- GaP: HSEsol cell volume per atom 19.9 Å³/atom [measured: volume 20.24 Å³/atom (diffraction)]